DFT results

With PBEsol, we obtain for ZrV3C4 in Pmmm an elastic Debye temperature θ_D of 827.8 K. In the lab, unstrained SiC (4H, P63mc) shows a band gap of 3.3 eV (approximate). With GFN1-xTB (tight binding), we obtain for 4H-SiC in P63mc (+3% biaxial strain in the (10-10) plane) a calculated band gap of 2.16 eV. With r2SCAN+rVV10, we obtain for MgTiRuIr in F-43m a DOS within ~0.2 eV of E_F of 0.650 states/eV per atom and an average v_F of 4.724 10⁵ m/s. Calculations on ZnIn4P4Se in R3m with r2SCAN yield an E_form of -0.46 eV/atom. Calculations on Hf3InN in Cmcm with PBEsol yield an E_form of -0.95 eV/atom. Calculations on La2Y3LiS8 in P1 with r2SCAN yield an average distance between Y and its 8 nearest neighbours of 2.922 Å. With HSE06, we obtain for In2SnO5 in Cmcm a calculated band gap of 2.92 eV. With AFQMC, we obtain for SrBeAsH in P3m1 an energy of cohesion of 3.462 eV/atom. Calculations on TiTaCr4 in F-43m with MACE-MPA-0 (machine-learned potential) (remark: without LO-TO splitting) yield a highest optical phonon frequency at Γ of 305 cm^-1. With MACE-MPA-0 (machine-learned potential), we obtain for NaBaLaBr6 in P3 (remark: without LO-TO splitting) a highest optical phonon frequency at Γ of 139 cm^-1. Calculations on Pb2ZnSnSe4 in P2/m with PBEsol yield an elastic Debye temperature θ_D of 199.8 K. With MS-B86bl, we obtain for NbW3 in Immm (at 8 GPa) a DOS within ~0.2 eV of E_F of 0.375 states/eV per atom and an average v_F of 8.143 10⁵ m/s. Calculations on MoNiRu in P-6m2 (on the lattice of MoNiCu) with HSE06 yield a calculated band gap of 0.00 eV. With SevenNet-l3i5 (machine-learned potential), we obtain for MgLa2 in Cmcm (+0.5% biaxial strain in the (001) plane) a V/N of 33.3 Å3/atom. Calculations on BaNi4O8 in R-3m with r2SCAN yield a V/N of 13.6 Å3/atom. With r2SCAN+SOC, we obtain for Ta4V2C3 in P3m1 a V/N of 12.8 Å3/atom. Experiment gives GaN (F-43m) at ambient pressure a band gap of 3.28 eV. With HSE06, we obtain for zinc-blende GaN in F-43m (at 4 GPa) a calculated band gap of 3.20 eV. Calculations on MoAu2Ag in P4/mmm with PBEsol yield an E_form of 0.09 eV/atom. In the lab, unstrained InPS4 (I-4) shows a volume of 23.87 Å³/atom (diffraction). Calculations on InPS4 in I-4 (+1.5% uniaxial strain along [001]) with LDA yield a V/N of 22.5 Å3/atom. Calculations on SrZn4 in I4/mmm with PBEsol yield a V/N of 18.9 Å3/atom. Calculations on HfZrZn2Cu2Al2 in P-4m2 with r2SCAN+SOC yield an E_form of -0.26 eV/atom. With r2SCAN, we obtain for Sr2IrZnC in P4/mmm a ρλ along the c-axis of 9.589 10⁻¹⁶ Ω m². With r2SCAN, we obtain for KCs2P in Fm-3m a V/N of 38.7 Å3/atom. Calculations on Y2CuAl in Fm-3m with MS-PBEl yield a DOS within ~0.2 eV of E_F of 0.712 states/eV per atom and an average v_F of 3.084 10⁵ m/s. With HSE06, we obtain for LiCd2AlS4 in I-42m an electron effective mass m* of 0.25 m₀. Calculations on Ca2BiSb2 in Immm with optB88-vdW yield a DOS within ~0.2 eV of E_F of 0.449 states/eV per atom, a G_VRH of 16.44 GPa, a VRH-averaged elastic modulus E of 43.52 GPa, a ν_VRH of 0.323, a polycrystalline longitudinal sound velocity of 3.348 km s⁻¹ and a transverse wave speed c_T in a polycrystalline solid of 1.710 km s⁻¹. With PBEsol, we obtain for Li4SrAs2 in R-3m (remark: without LO-TO splitting) a highest optical phonon frequency at Γ of 427 cm^-1. Calculations on Ge4SSe3 in R-3m with PBEsol yield a V/N of 20.9 Å3/atom. Calculations on BeAg2GeS4 in I-4 (+1.12% shear strain between [110] and [001]) with HSE06 yield a calculated E_g^dir of 2.698 eV. Calculations on In2Ga2SSe3 in Pm with r2SCAN+D4 (remark: without LO-TO splitting) yield a highest optical phonon frequency at Γ of 302 cm^-1. Calculations on LiZn2GaO4 in I-42m with PBEsol yield an electron effective mass m* of 0.27 m₀. Calculations on MgTiZnGa in Pmmm with HSE06 yield a V/N of 16.2 Å3/atom.